Simulation summary

Experiment gives Sn (Fd-3m) a bulk modulus of 42.5 GPa (semiconducting form). According to DFT (PBEsol), α-Sn has a bulk modulus of 42 GPa.
According to PBE+U, CaMgFe4O8 (Pmn21) has a net magnetic moment of 0.0 μB/atom.
At the DFT (r2SCAN) level, NaLuS2 (R-3m) (remark: without LO-TO splitting) shows a highest zone-center phonon frequency of 290 cm-1.
At the rVV10 level, Ga6N5As (R32) shows a volume of 16 Å³/atom.
At the PET-OMat-S (machine-learned potential) level, Ru2RhNiAl4 (R-3m) (-3% axial strain in the [0001] direction) shows an energy relative to the unstrained cell of 11.91 meV/atom and a uniaxial stress, positive in tension of -10.11 GPa.
According to LAK, ordered Mg0.75Zn0.25O (Cmmm) (-2.4% axial strain in the [010] direction) (remark: doubtful) has a hole mass (harmonic mean over directions) of 1.380 m_e.
According to DFT (PBEsol), Nb5Al2C3 (R-3m) (+1.5% isotropic strain within the (0001) plane) has a volume of 14 Å³/atom.
According to DFT (PBEsol), Sn2Si2CGe3 (R3m) (pressurized to 2 GPa) has a volume of 21 Å³/atom.
According to DFT (PBE), RhCoPt2 (C2/m) (+2% strain along [001], no Poisson relaxation) has a net magnetic moment of 0.8 μB/atom.
At the DFT (PBEsol) level, SbTaO4 (Cmmm) shows a mean electron effective mass of 0.39 m_e.
According to DFT (PBE), Ho2Pr2Ni13B4 (Cmmm) has a volume of 14 Å³/atom.
At the DFT (r2SCAN) level, ScYSi2O7 (C2) shows a formation energy of -3.5 eV/atom.
According to DFT (r2SCAN), KBiZr2O6 (Fm-3m) has a density of 6.182 g/cm³, a mean distance to the nearest neighbour of 2.239 Å and a mean distance from the Zr site to its 6 nearest neighbours of 2.068 Å.
According to DFT (r2SCAN), ordered SnS0.75Se0.5Te0.75 (Pm) (-3.6% axial strain in the [010] direction) (remark: doubtful: it includes the strain energy of another functional's geometry) has an energy relative to the unstrained cell of 12.59 meV/atom.
According to DFT (PBE), KLiTe (P4/nmm) (+2% isotropic strain within the (001) plane) (remark: without LO-TO splitting) has a highest zone-center phonon frequency of 315 cm-1.
Measurements on LiTaO3 (R3c) find a volume of 10.57 Å³/atom (293 K, diffraction). At the DFT (PBEsol) level, LiTaO3 (P4/mbm) shows a volume of 11 Å³/atom.
According to DFT (r2SCAN), marcasite-type OsP2 (+1.6% strain along [010], no Poisson relaxation) (remark: doubtful) has a static dielectric constant of 28.
At the DFT (PBEsol) level, TaSiC2 (P63mc) (+3.6% biaxial (0001) strain at constant perpendicular cell length) shows a density of states within about 0.2 eV of the Fermi level of 0.347 states/eV per atom and a mean in-plane stress, positive in tension of 15.78 GPa.
At the MACE-MPA-0 (machine-learned potential) level, BiCoO3 (R3c) (-2% isotropic strain within the (0001) plane) shows a volume of 12 Å³/atom.
According to DFT (PBEsol), ordered InP0.8Sb0.2 (I-4m2) (-1% axial strain in the [100] direction) has a volume of 27 Å³/atom.
At the DFT (PBE) level, Li3Co4O4F3 (I4/mmm) (+2% isotropic strain within the (001) plane) shows a strain normal to the (001) plane of -1.779 %.
According to hybrid DFT (HSE06), TaVO5 (Cmcm) (using the TaNbO5 cell parameters) has a computed band gap of 1.2 eV.
At the DFT (PBE) level, BiRuO3 (R3c) (+2.4% strain along [0001], no Poisson relaxation) shows a density of states within about 0.2 eV of the Fermi level of 0.705 states/eV per atom.
According to DFT (PBEsol), hexagonal Co2Ge (P63/mmc) has a volume of 11 Å³/atom.